[PET-OMAD, Reuss's bound at 300 K, on a structure that the potential relaxed and DFT didn't] NASICON-type RbTi2(PO4)3: bulk modulus B = 113 GPa; vs measured: bulk modulus 104 GPa (R-3c, single crystal, high-pressure single-crystal XRD)
[B3LYP] magnesium bromide [P-3m1] (remark: it relaxed far from the starting structure): unit-cell edge length a = 3.918 Å, unit cell dimension c = 10.602 Å; vs measured: a = 3.822, c = 6.269 Å (hexagonal)
[r²SCAN+rVV10, corrected for spin-orbit coupling] SrMgSnSe4 [Fdd2]: formation energy from the elements = -1.29 eV/atom
[DFT-LDA] orthorhombic perovskite calcium zirconate: orientation-averaged shear modulus G = 94.0 GPa, E_iso = 239 GPa, effective isotropic Poisson ratio = 0.270, C11 = 328 GPa, C12 = 97.1 GPa, C13 = 130 GPa; vs measured: Young's modulus 180 GPa (ceramic)
[BEEF-vdW] Pb2MnO4 [P-421c]: unit-cell edge length a = 13.141 Å, unit cell dimension c = 5.232 Å; vs measured: a = 12.773, c = 5.142 Å (diffraction)
[LAK] spinel Sn3N4 [Fd-3m]: V/N = 13.6 A^3/atom
[rev-vdW-DF2] Pb3(B3O7)(NO3) [Pnma]: computed direct band gap = 3.03 eV
[PET-OMAD, Reuss's bound at 300 K, on a structure that the potential relaxed and DFT didn't] titanium tin carbide MAX phase [P63/mmc]: bulk modulus B = 131 GPa; vs measured: bulk modulus 152 GPa (211 MAX phase, hexagonal, powder, 300 K, high-pressure synchrotron XRD in DAC)
[GGA-PBEsol] Cu3SbSe4 [I-42m]: bulk modulus B = 69 GPa
[GGA-PBE] yttrium iron garnet (YIG): net spin moment = 0.25 μB per atom; vs measured: saturation moment per atom 0.25 μB (garnet, approximate value)
[G₀W₀@r²SCAN, plus r²SCAN's shift by spin-orbit coupling] KAg2SbS3 [P-1], with r2SCAN cell and atomic positions: computed band gap E_g = 2.78 eV
[vdW-DF-cx] Sb2O3 [Fd-3m]: V/N = 16.9 A^3/atom; vs measured: volume 17.17 Å³/atom (diffraction)
[HSEsol] Cu6Sn5 [C2/c]: V/N = 17.3 A^3/atom; vs measured: volume 17.78 Å³/atom (diffraction)
[SCAN] Na3VB6O13 [P212121]: computed direct band gap = 3.85 eV
[revPBE+D3] rock-salt EuTe [Fm-3m]: bulk modulus B = 38 GPa; vs measured: bulk modulus 40 GPa (high-pressure compression)
[BEEF-vdW] RbCuZrSe3 [Cmcm]: unit-cell edge length a = 3.956 Å, b lattice parameter = 15.642 Å, unit cell dimension c = 10.314 Å; vs measured: a = 3.895 Å (single crystal, 293 K, single-crystal X-ray diffraction, on the paper's own axes)
[r²SCAN+D3] goslarite (ZnSO4·7H2O): bulk modulus B = 29 GPa
[G₀W₀@r²SCAN] zinc aluminate spinel, with r2SCAN cell and atomic positions: computed direct band gap = 7.23 eV
[vdW-DF2] KLuW2O8 [C2/c]: computed direct band gap = 3.44 eV
[vdW-DF-cx] HfAg [P4/nmm]: formation energy from the elements = -0.15 eV/atom
[HSE06 hybrid DFT] θ-Fe4Al13: spin moment of iron = 2.35 μ_B
[vdW-DF-cx] ruthenium sesquisilicide [Pbcn]: V/N = 13.7 A^3/atom; vs measured: volume 13.45 Å³/atom (diffraction)
[SCAN] MgCu2 Laves phase: V/N = 13.8 A^3/atom; vs measured: volume 14.42 Å³/atom (diffraction)
[r2SCAN meta-GGA] rhombohedral lanthanum aluminate [R-3c]: unit-cell edge length a = 5.368 Å, unit cell dimension c = 13.110 Å; vs measured: a = 3.792 Å (pseudocubic, 298 K, pseudocubic cell)
[GGA-PBE] CuP2 [P21/c]: computed band gap E_g = 0.81 eV; vs measured: band gap 1.55 eV (optical absorption edge at room temperature)
[HSEsol] α-germanium selenide: computed direct band gap = 1.28 eV; vs measured: smallest direct gap 1.15 eV (single crystal, room-temperature absorption)
[GGA-PBEsol] CaFe4Sb12 [Im-3]: spin moment of iron = 0.53 μ_B
[HSE06 hybrid DFT] Zn2PN3 [Cmc21]: V/N = 10.5 A^3/atom
[BLYP] chalcopyrite LiInTe2 [I-42d]: unit-cell edge length a = 6.654 Å, unit cell dimension c = 13.094 Å; vs measured: a = 6.398, c = 12.46 Å (chalcopyrite)
[r2SCAN meta-GGA] Fe3Al2Si3O12 garnet: unit-cell edge length a = 11.516 Å; vs measured: a = 11.52 Å (almandine)
[r²SCAN, corrected for spin-orbit coupling] RbAuI3 [C2/m]: formation energy from the elements = -0.77 eV/atom
[SCAN] titanite (calcium titanium silicate) [C2/c]: C33 = 257 GPa, C44 = 49.8 GPa, C66 = 69.5 GPa